Simulation summary

Compound & Space group & System & lab value & Theory & Remark & Result \\
\hline
β-Si$_3$N$_4$ & - & at 16 GPa & - & GGA-PBE & - & wavenumber of the lowest-lying optical phonon at the Brillouin zone centre (negative if imaginary) 161.4 1/cm \\
InAl$_2$GaSe$_6$ & - & 2D form & - & optB88-vdW & doubtful & electron affinity 5.47 eV \\
Sr$_2$TiRuO$_6$ & I4/m, No. 87 & +1.2% biaxial strain parallel to (001) & - & GGA-PBE & - & density of electronic states g(E) within roughly 0.2 eV on either side of the Fermi level 0.238 states/eV per atom; spin polarization near the Fermi level -86.56 %; largest single-site spin moment (m$_{max}$) 1.063 μ_B; strain energy 3.177 meV/atom; average in-plane stress (tensile positive) 3.593 GPa \\
zinc blende CdS & - & - & volume 24.81 Å³/atom (diffraction) & SevenNet-l3i5 (machine-learned potential) & - & atomic volume 26.2 Å3/atom \\
In$_3$V$_2$As$_3$ & R32, No. 155 & - & - & GGA-PBEsol & - & density of electronic states g(E) within roughly 0.2 eV on either side of the Fermi level 0.505 states/eV per atom; spin polarization near the Fermi level 24.99 %; largest single-site spin moment (m$_{max}$) 1.909 μ_B \\
HgMg$_3$S$_3$Te & Cm, No. 8 & - & - & HSEsol & - & calculated energy gap 1.72 eV \\
In$_4$PN$_3$ & P$\bar{4}$3m, No. 215 & - & - & GGA-PBE & - & ΔH$_f$ 0.14 eV/atom \\
TaSbO$_5$ & Amm2, No. 38 & - & - & GGA-PBEsol & - & effective mass of electrons 0.47 m0 \\
Ir2NbVO8 & Pmmm & - & - & GGA-PBE & - & density of electronic states g(E) within roughly 0.4 eV on either side of the Fermi level 0.425 states/eV per atom; spin polarization near the Fermi level 28.26 %; largest single-site spin moment (m$_{max}$) 0.876 μ_B \\
SnMoSe$_4$ & P2$_1$/m, No. 11 & under +3% shear between [010] and [100] & - & PBE+D3(BJ) & - & nearest-neighbor distance averaged over all atoms 2.605 Å; minimum distance from Sn to its nearest neighbors 2.653 Å; longest Sn–X distance (X = first-shell neighbor) 2.681 Å \\
Sn2TeS & P4/mmm & - & - & SevenNet-l3i5 (machine-learned potential) & - & shear modulus (VRH average) 20.71 GPa; Hill-averaged Young's modulus 54.14 GPa; C$_{11}$ 73.99 GPa; C$_{12}$ 49.63 GPa; C$_{13}$ 16.59 GPa; C$_{33}$ 108.0 GPa \\
Bi$_2$Te & P4/nmm, No. 129 & at 1 GPa & - & PBE+D3(BJ) & - & lattice constant a 3.883 Å; lattice parameter c 11.68 Å; ρ 10.29 g/cm3; nearest-neighbor distance averaged over all atoms 3.222 Å; minimum distance from Te to its nearest neighbors 3.184 Å; longest Te–X distance (X = first-shell neighbor) 3.184 Å \\